TiNbN2 (space group R-3m) by r2SCAN meta-GGA -> density 6.920 g/cm^3, average nearest-neighbor distance ⟨d_NN⟩ 2.140 Å, a 3.042 Å, lattice constant c 15.16 Å, minimum distance from Nb to any other atom 2.213 Å
Rb2KBiF6 (space group Fm-3m) by DFT (PBEsol) -> density 4.149 g/cm^3, average nearest-neighbor distance ⟨d_NN⟩ 2.494 Å, a 9.485 Å, ⟨d_NN⟩ (Bi site, 6-fold coordination) 2.247 Å; vs experiment: a = 9.369 Å (diffraction)
Pr-Ga-Al compound PrGa₂Al₂ (space group I4/mmm, no. 139) by DFT (PBE) -> density 5.538 g/cm^3, average nearest-neighbor distance ⟨d_NN⟩ 2.704 Å, a 4.231 Å, lattice constant c 11.20 Å, ⟨d_NN⟩ (Pr site, 16-fold coordination) 3.378 Å
calcium osmium selenide (CaOsSe₃) (space group I4/mcm, no. 140) by DFT (PBE) -> density 6.790 g/cm^3, average nearest-neighbor distance ⟨d_NN⟩ 2.651 Å, a 6.336 Å, lattice constant c 11.39 Å, ⟨d_NN⟩ (Se site, 2-fold coordination) 2.566 Å
GeO₆Si₂Zn (space group R3, no. 146) by DFT (PBEsol) -> density 3.931 g/cm^3, average nearest-neighbor distance ⟨d_NN⟩ 1.814 Å, a 4.739 Å, lattice constant c 18.91 Å, ⟨d_NN⟩ (Ge site, 6-fold coordination) 2.601 Å
barium tantalum hafnium oxide (Ba₂TaHfO₆) (space group P4/mmm, no. 123) by DFT (PBEsol) -> density 8.737 g/cm^3, average nearest-neighbor distance ⟨d_NN⟩ 2.215 Å, a 4.104 Å, lattice constant c 8.237 Å, ⟨d_NN⟩ (Hf site, 6-fold coordination) 2.065 Å
B₇InN₈ (space group Amm2, no. 38) by PBE+D3(BJ) -> density 3.126 g/cm^3, average nearest-neighbor distance ⟨d_NN⟩ 1.479 Å, a 2.591 Å, b 13.26 Å, lattice constant c 9.354 Å, ⟨d_NN⟩ (In site, 3-fold coordination) 1.908 Å
Sn4S3Se5 (space group Cm), Cm order with 54% unlike pairs by PBE+D3(BJ) -> density 5.464 g/cm^3, average nearest-neighbor distance ⟨d_NN⟩ 2.651 Å, a 24.64 Å, b 3.779 Å, lattice constant c 6.531 Å, lattice angle β of the conventional cell 105.2 °
Pb-Al compound PbAl₄ (space group R3̄m, no. 166) by DFT (PBE) -> density 5.078 g/cm^3, average nearest-neighbor distance ⟨d_NN⟩ 2.875 Å, a 3.149 Å, lattice constant c 36.00 Å, ⟨d_NN⟩ (Pb site, 12-fold coordination) 3.241 Å
gold copper germanide (AuCu₃Ge₄) (space group P2/m, no. 10) by DFT (PBEsol) -> density 8.671 g/cm^3, average nearest-neighbor distance ⟨d_NN⟩ 2.489 Å, a 5.045 Å, b 3.917 Å, lattice constant c 6.572 Å, lattice angle β of the conventional cell 90.27 °
Al₃As₈B₅ (space group Pm, no. 6) by rev-vdW-DF2 -> density 4.469 g/cm^3, average nearest-neighbor distance ⟨d_NN⟩ 2.081 Å, a 8.428 Å, b 3.488 Å, lattice constant c 9.290 Å, lattice angle β of the conventional cell 92.56 °
molybdenum platinum selenide (MoPtSe₄) (space group Cmmm, no. 65) by DFT (PBE) -> density 7.513 g/cm^3, average nearest-neighbor distance ⟨d_NN⟩ 2.519 Å, a 8.212 Å, b 8.302 Å, lattice constant c 3.936 Å, ⟨d_NN⟩ (Pt site, 6-fold coordination) 2.543 Å